Computed values

Tl2CO3 (C2/m) | r²SCAN | smallest first-neighbour distance of carbon: 1.294 Å | longest C bond length in the first coordination shell: 1.303 Å
monoclinic Al$_{2}$Ga$_{6}$Te$_{3}$Se$_{3}$S$_{2}$ (Pm, #6), 6 GPa | r2SCAN+D3(BJ) | m$_{e}$*: 0.49 mₑ
Ga5PAs4 (R3m) | GGA-PBE | volume per atom: 23 Å3/atom
MnBi (P63/mmc) | GGA-PBE | density of states within about 0.2 eV of the Fermi energy: 0.485 states/eV per atom | mean Fermi velocity ⟨v$_{F}$⟩: 5.123 10⁵ m/s | spin polarization P close to the Fermi level: -7.63 % | maximum atom-resolved spin moment: 3.689 Bohr magnetons; vs observed: ordered moment = 3.9 μB (for Mn, at 5 K, by neutron diffraction, on a single crystal)
rocksalt LaP (Fm$\bar{3}$m, #225) | MACE-MPA-0 (machine-learned potential) | volume per atom: 28 Å3/atom; vs observed: volume = 27.34 Å³/atom (diffraction)
tetragonal ScBa$_{2}$TaO$_{6}$ (scandium barium tantalum oxide) (P4/mmm, #123) | PW91 (remark: doubtful: it includes the strain energy of another functional's geometry) | E$_{form}$: -3.2 eV atom⁻¹
trigonal B$_{2}$NP (P3m1, #156), 3 GPa | r2SCAN+D3(BJ) | dilatation ΔV/V: -4.839 %
cubic perovskite CsMnF$_{3}$ | PBE+U | maximum atom-resolved spin moment: 4.553 Bohr magnetons | modulus of rigidity (Hill average): 34.53 GPa | E$_{VRH}$: 88.13 GPa | ν$_{VRH}$: 0.276 | longitudinal sound velocity v$_{l}$ (polycrystalline): 4.816 km s⁻¹ | speed of sound (shear waves, polycrystal): 2.679 km s⁻¹; vs observed: ordered moment = 4.77 μB (for Mn, 10 K, neutron powder diffraction)
tetragonal Cs$_{2}$PbSnI$_{6}$ (cesium lead tin iodide) (P4/mmm, #123) | GGA-PBE (remark: without LO-TO splitting) | highest phonon wavenumber at q = 0 (without LO–TO splitting): 109 cm^-1
tetragonal Ti$_{2}$CO$_{2}$ (I$\bar{4}$m2, #119), 4 GPa | GGA-PBE (remark: without LO-TO splitting) | highest phonon wavenumber at q = 0 (without LO–TO splitting): 723 cm^-1
tetragonal ZrCrN$_{2}$ (zirconium chromium nitride) (P4/mmm, #123), lattice fixed to that of ZrTiN$_{2}$ | GGA-PBE | Drude plasma frequency for light polarized along c: 5.431 eV | direction-averaged ρλ: 9.800 10⁻¹⁶ Ω m² | bulk resistivity × MFP, basal plane: 9.499 10⁻¹⁶ Ω m² | bulk resistivity × MFP, c direction: 10.46 10⁻¹⁶ Ω m²
hexagonal HgO, -0.75% (0001) biaxial strain | HSE06@PBE | calculated E$_{g}$: 2.1 eV; vs observed: unstrained HgO (Pnma): band gap = 1.9 eV (powder)
ScMg (Pm-3m), on the lattice of ScAg | GGA-PBEsol | mean nearest-neighbor separation: 2.930 Å | average nearest-neighbor distance at the 8-coordinate Mg site: 2.930 Å
RuSi2 (Fm-3m) | LDA | volume per atom: 15 Å3/atom
rhombohedral Ge$_{2}$SeTe (R$\bar{3}$m, #166) | GGA-PBE (remark: without LO-TO splitting) | highest phonon wavenumber at q = 0 (without LO–TO splitting): 165 cm^-1
orthorhombic LaSc$_{3}$N$_{4}$ (lanthanum scandium nitride) (Cmmm, #65) | BLYP | volume per atom: 14 Å3/atom
Li5Cl4Br (Immm), +1.2% biaxial strain in the (010) plane | HSE06@PBE | calculated E$_{g}$: 6.8 eV
CdSn2ZnO4 (P4mm), on the lattice of MgSn2ZnO4 | r2SCAN+rVV10 | mean nearest-neighbor separation: 2.116 Å | average nearest-neighbor distance at the 4-coordinate Cd site: 2.203 Å
trigonal Sn$_{2}$HgSeTe$_{2}$ (P3m1, #156) | AM05 | volume per atom: 28 Å3/atom
monoclinic Ga$_{7}$P$_{6}$As (Cm, #8) | GGA-PBEsol | E$_{form}$: -0.4 eV atom⁻¹
trigonal Ga$_{3}$AlSb$_{4}$ (gallium aluminum antimonide) (P3m1, #156), sheared by +1.5% between the [1$\bar{1}$00] and [11$\bar{2}$0] axes | PET-OMAD-S (machine-learned potential) | strain energy: 0.449 meV atom⁻¹ | shearing stress: 0.357 GPa
monoclinic Ag$_{2}$CdGeSe$_{4}$ (C2, #5) | GGA-PBEsol | cell parameter a: 8.440 Å | lattice parameter b: 11.54 Å | c-axis lattice parameter: 5.969 Å | mass per unit volume: 5.786 g cm⁻³ | mean nearest-neighbor separation: 2.479 Å
monoclinic SnGe$_{3}$S$_{2}$Se$_{2}$ (Pm, #6), uniaxial strain ∥ [010]: +2.4%, transverse dimensions constant | PBEsol0 | calculated E$_{g}$: 2.1 eV
tetragonal Y$_{2}$Sc$_{2}$AlN$_{5}$ (yttrium scandium aluminum nitride) (I4/mmm, #139) | PET-OMAD-S (machine-learned potential) | modulus of rigidity (Hill average): 136.7 GPa | E$_{VRH}$: 326.3 GPa | elastic tensor component C$_{11}$: 367.0 GPa | elastic tensor component C$_{12}$: 60.79 GPa | elastic tensor component C$_{13}$: 87.13 GPa | elastic tensor component C$_{33}$: 395.3 GPa
Ga2AlSb3 (P3m1) | GGA-PBEsol | cell parameter a: 4.317 Å | c-axis lattice parameter: 21.35 Å | mass per unit volume: 5.125 g cm⁻³ | mean nearest-neighbor separation: 2.649 Å | smallest first-neighbour distance of antimony: 2.646 Å | longest Sb bond length in the first coordination shell: 2.674 Å
Ge (Ia-3), -2% biaxial strain in the (111) plane | GGA-PBEsol | volume per atom: 20 Å3/atom; vs observed: unstrained Ge (Fd-3m): volume = 22.63 Å³/atom (diffraction)
tetragonal BaTiO$_{3}$ (P4mm, #99) | SevenNet-0 (machine-learned potential) | E$_{form}$: -3.1 eV atom⁻¹; vs observed: formation enthalpy = -1659.8 kJ/mol (298 K)
tetragonal CoPdPt$_{2}$Ge$_{2}$Si$_{2}$ (I4mm, #107), +0.5% (001) biaxial strain | GGA-PBEsol | out-of-plane strain normal to (001): -0.382 %
trigonal Sr$_{2}$GeVO$_{6}$ (P$\bar{3}$m1, #164) | GGA-PBEsol | E$_{form}$: -2.4 eV atom⁻¹
tetragonal CdHgS$_{2}$ (cadmium mercury sulfide) (P$\bar{4}$m2, #115) | PET-OMat-S (machine-learned potential) | elastic tensor component C$_{44}$: 25.61 GPa | ν$_{VRH}$: 0.348 | longitudinal sound velocity v$_{l}$ (polycrystalline): 3.548 km s⁻¹ | speed of sound (shear waves, polycrystal): 1.715 km s⁻¹ | Debye temperature derived from elastic moduli: 192.4 K
rhombohedral In$_{3}$AlP$_{2}$As$_{2}$ (R3m, #160) | GGA-PBE | cell parameter a: 4.212 Å | c-axis lattice parameter: 41.30 Å | mass per unit volume: 4.578 g cm⁻³ | mean nearest-neighbor separation: 2.547 Å | smallest first-neighbour distance of indium: 2.572 Å | longest In bond length in the first coordination shell: 2.684 Å
Pb2CdWO6 (Imm2) | GGA-PBEsol (remark: doubtful) | m$_{e}$*: 0.45 mₑ